DFT results

[DFT-LDA] In2PSb (space group R3m) (remark: doubtful): N(E) within ~0.2 eV of E_F = 0.071 states/eV per atom
[DFT (PBE)] N4Nb2TaZr (space group P4/mmm), lattice fixed to that of TiTaNb2N4: N(E) within ~0.2 eV of E_F = 0.413 states/eV per atom
[SCAN] GeMoSi3Ti (space group C2): N(E) within ~0.2 eV of E_F = 0.371 states/eV per atom
[DFT (PBE)] Ni3AgIn2 (space group I4mm): N(E) within ~0.2 eV of E_F = 0.638 states/eV per atom
[DFT-LDA] CaIn2Si2 (space group P4mm) (remark: doubtful: the k-mesh, or the interpolation on it, may be too coarse): N(E) within ~0.2 eV of E_F = 0.168 states/eV per atom
[DFT (PBEsol)] HgGeN2 (space group P3m1) (remark: doubtful): N(E) within ~0.2 eV of E_F = 0.152 states/eV per atom
[DFT (PBE)] rock-salt HfC (space group Fm-3m): N(E) within ~0.2 eV of E_F = 0.140 states/eV per atom, unscreened plasma energy averaged over polarisation directions = 3.550 eV, ρ_0λ averaged over transport directions = 27.28 10⁻¹⁶ Ω m²
[DFT (PBE)] ruthenium (Ru): N(E) within ~0.2 eV of E_F = 0.840 states/eV per atom, ⟨v_F⟩ = 6.330 10⁵ m/s, G_VRH = 199.6 GPa, E_VRH = 495.0 GPa, c11 = 574.5 GPa, c12 = 181.2 GPa [measured: shear modulus 172.6 GPa, Young's modulus 431.49 GPa (polycrystal, 298 K), C11 563 GPa (hexagonal, single crystal, 298 K), C12 188 GPa]
[DFT (PBEsol)] BaNbAg2Sb4 (space group P4mm), on the lattice of BaZrAg2Sb4: N(E) within ~0.2 eV of E_F = 0.405 states/eV per atom
[vdW-DF-C09] Co5Y (space group P6/mmm), under biaxial strain of -1.5% in the (0001) plane, other dimensions fixed: N(E) within ~0.2 eV of E_F = 1.678 states/eV per atom, near-E_F spin polarization = -61.76 %, largest atomic spin magnetic moment = 1.322 Bohr magnetons [measured: unstrained Co5Y (CaCu5 type, P6/mmm): ordered moment 1.72 μB (for Co, 3g site, neutron diffraction)]
[DFT-LDA] Ge4Si3Sn (space group R3m): N(E) within ~0.2 eV of E_F = 0.062 states/eV per atom
[rev-vdW-DF2] MoS4V (space group P-6m2): N(E) within ~0.2 eV of E_F = 0.335 states/eV per atom, near-E_F spin polarization = -34.67 %, largest atomic spin magnetic moment = 0.678 Bohr magnetons
[DFT (PBE)] Ba2TiNbO6 (space group P4/mmm): N(E) within ~0.2 eV of E_F = 0.215 states/eV per atom
[WC] SrPd2As2 (space group P4/nmm): N(E) within ~0.2 eV of E_F = 0.531 states/eV per atom
[DFT (r2SCAN)] HMoTi (space group Cm): N(E) within ~0.2 eV of E_F = 0.681 states/eV per atom, ⟨v_F⟩ = 3.811 10⁵ m/s
[DFT (PBE)] CoPtNi2Si4 (space group Pm): N(E) within ~0.2 eV of E_F = 0.287 states/eV per atom